Crystal; Space group; Case; Functional; Remark; Result; measured
ScInBN₃; No. 164; -; DFT (PBE); -; hole effective mass mh* harmonically averaged over directions 0.567 mₑ; -
Ga3AlAs2Bi2; Cm; -; SevenNet-0 (machine-learned potential); -; V/N 28.2 Å3/atom; -
BST50 (BaSrTi₂O₆); No. 25; pressurized to 3 GPa; DFT (PBEsol); -; computed minimum vertical band gap 2.114 eV; BaSrTi2O6 (alloy, Pm-3m): smallest direct gap = 3.96 eV (film, optical transmittance)
HfTa₂NbN₄; No. 65; -; WC; -; DOS within ~0.2 eV of EF 0.386 states/eV per atom; -
CoNiAl₂; No. 123; (110) plane strained biaxially by -1.2%; DFT (PBEsol); -; V/N 11.5 Å3/atom; -
TaCo6Ge6; P6/mmm; -; SevenNet-0 (machine-learned potential); -; "C44 24.39 GPa; Poisson's ratio (Voigt–Reuss–Hill average) 0.393; aggregate compressional wave velocity VP 4.999 km/s; transverse wave speed cT in a polycrystalline solid 2.095 km/s; Debye temperature derived from elastic moduli 299.6 K"; -
CdHgTe₂; No. 115; pressurized to 4 GPa; Stillinger-Weber (force field); without LO-TO splitting; highest-frequency Γ mode without LO–TO splitting 209 1/cm; -
SnSiO₄; No. 4; pressurized to 3 GPa; DFT (PBE); -; "length of lattice vector a 5.109 Å; cell length b 4.252 Å; cell parameter along the c axis 7.689 Å; density 4.191 g/cm3; average nearest-neighbor distance 1.750 Å; shortest center-to-vertex distance in the Si coordination polyhedron 1.624 Å"; -
In3GaO6; R3; -3% biaxial strain in the (0001) plane; HSE06@PBE; -; computed minimum vertical band gap 2.837 eV; -
Ag12Sn3Sb; Pmm2; -; DFT (PBE); -; V/N 19.5 Å3/atom; -
ScYAlN₃; No. 156; -; MS2; -; hole effective mass mh* harmonically averaged over directions 0.440 mₑ; -
In2Ga3AlAs6; Cm; +2% uniaxial strain along [100]; DFT (PBEsol); -; "strain-induced change in total energy 3.162 meV per atom; stress along the uniaxial loading direction (positive for tension) 2.113 GPa"; -
HfNbC₂; No. 123; (100) plane strained biaxially by +1.6%; r2SCAN meta-GGA; -; computed VBM–CBM gap 0.00 eV; -
CdNiO₂; No. 166; using the MgNiO₂ cell parameters; DFT (PBE); -; magnetic moment 0.50 μB per atom; -
Al₂AsSb; No. 115; (001) plane strained biaxially by +1%; DFT (PBE); -; frequency of the lowest Γ-point optical mode (negative values denote imaginary frequencies) 79.61 1/cm; -
Lu₄Co₇Sn₆; No. 229; -; DFT (PBE); -; V/N 17.8 Å3/atom; -